Computed values

Crystal, Symmetry, Case, observed, Functional, Remark, Computed band gap [eV]
La2Ti2O7, Cmc21, "(001)-plane biaxial strain: +3%, cell clamped out of plane", "unstrained La2Ti2O7 (monoclinic perovskite, P21): band gap = 3.8 eV", r²SCAN, -, 3.08
Hf2TiN3, Immm, "(001)-plane biaxial strain: +1.6%, cell clamped out of plane", -, PBEsol, -, 0.00
ordered Ge0.5Si4.5C, Pm, "ε_[100] = +2%, uniaxial", -, LDA, -, 0.00
berndtite (SnS2), P-3m1, -2.4% equibiaxial strain in (0001), "unstrained SnS2 (P-3m1): band gap = 2.14 eV (300 K, optical absorption)", GW (G0W0 from PBE), -, 2.18
CsPbBrCl2, P4/mmm, "ε_[001] = +2.25%, uniaxial", "unstrained CsPbBrCl2 (alloy, Pnma): band gap = 2.88 eV", PBEsol, -, 1.49
CsYCdSe3, Cmcm, "+2% biaxial strain in the (010) plane, other dimensions held", "CsYCdSe3 (Cmcm): optical gap = 2.54 eV (for light along the 11.1 Å axis, at an unstated temperature, by optical absorption, on a single crystal)", HSE06@PBE, -, 2.93
chalcopyrite CuGaSe2, I-42d, -, band gap = 1.68 eV (bulk), PBEsol, doubtful: the gap is so narrow that the bands may be crossed or inverted, 0.10
BaSrRu2O6, P4/mmm, -1.5% biaxial strain in the (001) plane, -, LDA, -, 0.00